DFT results

Crystal  Symmetry  System  Functional  Lattice thermal conductivity κL in the c direction at 300 K from the phonon BTE with the r2SCAN functional [W/m-K]  experimental value
Zn₂AgTlAs₂Se₆  I222, No. 23  temperature: 300  DFT-r2SCAN  0.35  -
Ga₂ZnGeN₄  I4̄2m, No. 121  temperature: 300  DFT-r2SCAN  91.82  -
AlSiSe  R3̄m, No. 166  temperature: 300  r2SCAN+rVV10  1.95  -
Ga₃CdSiP₅  C222₁, No. 20  temperature: 300  DFT-r2SCAN  25.44  -
BiZn₄Sb₇  P2₁, No. 4  temperature: 300  r2SCAN+rVV10  5.24  -
PtMgO₃  R3̄, No. 148  temperature: 300  DFT-r2SCAN  13.73  -
BaAs2O6  C2  temperature: 300  r2SCAN+rVV10  0.77  -
In₂AgCsTe₄  C2/c, No. 15  temperature: 300  DFT-r2SCAN  0.22  -
Al₂MgSiP₄  I4̄, No. 82  temperature: 300  DFT-r2SCAN  40.24  -
Hg₃Mg₃Rb₄Te₈  I222, No. 23  temperature: 300  r2SCAN+rVV10  0.24  -
ZnSnN2  P-4m2  temperature: 300, grain: 20  DFT-r2SCAN  51.31  -
Pb₃As₄O₉  R3m, No. 160  temperature: 300  DFT-r2SCAN  1.12  -
Al₂GaCu₃O₆  P3̄m1, No. 164  temperature: 300  DFT-r2SCAN  51.02  -
Ga₂GeO₅  P1̄, No. 2  temperature: 300  DFT-r2SCAN  10.48  -
SnPd₃O₈  Pm, No. 6  temperature: 300  DFT-r2SCAN  33.75  -
Nb₃CsO₈  P2₁/m, No. 11  temperature: 300  DFT-r2SCAN  1.85  -
alpha-sodium metaaluminate  -  temperature: 300, grain: 20  DFT-r2SCAN  13.26  -
chalcopyrite BeSiN2  I-42d  temperature: 300, grain: 20  DFT-r2SCAN  205.09  -
BiYCs₃Sb  Pbcm, No. 57  temperature: 300  DFT-r2SCAN  0.52  -
RbAl3GeSb2  Ama2  temperature: 300  DFT-r2SCAN  0.85  -
scandium aluminate  R3m, No. 160  temperature: 300, grain: 1  DFT-r2SCAN  18.55  -
SbSiTe₃  R3̄, No. 148  temperature: 300  r2SCAN+rVV10  0.88  thermal conductivity = 1 W/(m K) (polycrystal, 310 K, less the electrons' part)
wurtzite aluminum antimonide  P6₃mc, No. 186  temperature: 300  DFT-r2SCAN  48.90  AlSb (sphalerite, F-43m): thermal conductivity = 60 W/(m K) (300 K)
TaNaSe₂  P6₃/mmc, No. 194  temperature: 300  DFT-r2SCAN  3.19  -
Al₃MgSiAs₅  C222₁, No. 20  temperature: 300  DFT-r2SCAN  35.00  -
Be3TeSe2  P31  temperature: 300  r2SCAN+rVV10  36.60  -
Hf₇CeO₁₆  P1, No. 1  temperature: 300  DFT-r2SCAN  6.19  -
Al₄Co₂O₉  P3̄c1, No. 165  temperature: 300  DFT-r2SCAN  34.18  -
In₁₁AuRb₈  R3̄c, No. 167  temperature: 300  DFT-r2SCAN  0.20  -
Ga₂BeGeN₄  Pmn2₁, No. 31  temperature: 300  DFT-r2SCAN  70.88  -
zinc monoarsenide  P2₁/c, No. 14  temperature: 300  DFT-r2SCAN  3.49  ZnAs (Pbca): thermal conductivity = 2 W/(m K) (295 K, total conductivity measured at 2-400 K)
Nb₂BeSiO₈  I4̄m2, No. 119  temperature: 300  DFT-r2SCAN  8.46  -